Computed values

| Formula | Symmetry | System | Method | Remark | Atomic volume [A^3/atom] | measured |
|---|---|---|---|---|---|---|
| CdZnS$_2$ | P$\bar{4}$m2, #115 | - | DFT (PBEsol) | - | 21.8 | - |
| HfZrGe$_2$O$_8$ | Pmm2, #25 | - | DFT (PBEsol) | - | 10.4 | - |
| NiSi$_2$ | Fm$\bar{3}$m, #225 | - | DFT (PBEsol) | - | 13.2 | volume = 13.17 Å³/atom (diffraction) |
| Fe$_{4}$NiMgO$_{8}$ | R3m, No. 160 | -2.4% biaxial strain in the (0001) plane | DFT (PBEsol) | not the ground state; doubtful: the cells may be in different spin or electronic states, so their differences needn't come from the stated change | 9.4 | - |
| Hf2S2SeTe | Pm | -0.5% uniaxial strain along [010] | PBE+D3(BJ) | - | 24.0 | - |
| cubic SrTiO$_3$ | - | (001) biaxial strain, ε = +1% | DFT (PBE) | - | 12.4 | unstrained SrTiO3 (Pm-3m): volume = 11.91 Å³/atom (diffraction) |
| MgLaScO$_4$ | I4mm, #107 | pressure: 4 GPa | DFT (PBEsol) | - | 11.8 | - |
| Ge$_3$Si$_5$ | Amm2, #38 | - | GFN1-xTB (tight binding) | - | 22.8 | - |
| SnGeSSe | Pm, #6 | (001) biaxial strain, ε = +1.5% | r2SCAN+rVV10 | - | 24.9 | - |
| YAlSi2O7 | C2 | - | MACE-MPA-0 (machine-learned potential) | - | 11.3 | - |
| Ta$_2$Nb$_2$WC$_5$ | R$\bar{3}$m, #166 | (0001) biaxial strain, ε = +1% | DFT (PBEsol) | - | 10.9 | - |
| Sr$_2$BiNbO$_6$ | Amm2, #38 | - | r2SCAN+rVV10 | - | 22.4 | - |
| B2 RhIn | - | - | DFT (PBEsol) | - | 16.2 | volume = 16.32 Å³/atom (diffraction) |
| SnGeSi$_2$O$_8$ | P3, #143 | - | DFT (PBE) | - | 18.3 | - |
| MgZn$_2$O$_3$ | P3m1, #156 | - | DFT (PBEsol) | - | 11.9 | - |
| Hg$_2$SSe | R3m, #160 | - | DFT-LDA | - | 26.4 | - |